DFT results

## orthorhombic LuFeO3 (space group Pnma)
r2SCAN+U results
average volume per atom: 11.0 A^3/atom
measured: volume = 10.94 Å³/atom (diffraction)

## CaRhIn₂ (space group Pnma)
r2SCAN results
average volume per atom: 22.3 A^3/atom

## Fe₂CoGe (space group Pmmn)
r2SCAN results
average volume per atom: 12.1 A^3/atom

## Th₅NiBi₃ (space group P6₃/mcm)
r2SCAN results
average volume per atom: 29.2 A^3/atom

## LiMgN (space group Pnma)
HSE06 results
average volume per atom: 10.2 A^3/atom

## CdZn₂Te₃ (space group Cc)
HSE06+D3 results
average volume per atom: 29.3 A^3/atom

## AlSbO₄ (space group Pbcn)
r2SCAN results
average volume per atom: 9.9 A^3/atom

## Mn₅FeCo₆ (space group Cmmm)
r2SCAN results
average volume per atom: 11.4 A^3/atom